Calculated properties

Compound, Symmetry, experimental value, Theory, Remark, Calculated band gap Eg [eV]
MgRb₄Br₆, R3̄c, -, HSE06, -, 5.28
BaCu2O4, Pnma, -, HSE06, -, 2.89
Th₇CeO₁₆, Fmmm, -, r2SCAN, -, 2.28
Cu₃La, Immm, -, r2SCAN+rVV10, -, 0.00
BeZnTe₂, Pna2₁, -, G0W0 with spin-orbit coupling, -, 2.92
V₇TiAl₇BO₂₈, P1, -, r2SCANh, -, 1.69
As₉S₇, P1, -, HSE06, -, 2.19
Pr₃CBr₅, C2/m, -, HSE06, 4f levels left out, 2.74
Th10Pt8Sn5, I4/mcm, -, r2SCAN, -, 0.00
spinel Hf₃N₄, -, "Hf3N4 (I-43d): band gap = 1.8 eV (at an unstated temperature, by x-ray absorption and emission)", r2SCANh, -, 1.92
Hg₄MgS₅, I4̄, -, DD-RSH-CAM with spin-orbit coupling, -, 1.44
Ag₂Eu₂Ca, P4/mbm, -, r2SCAN, -, 0.00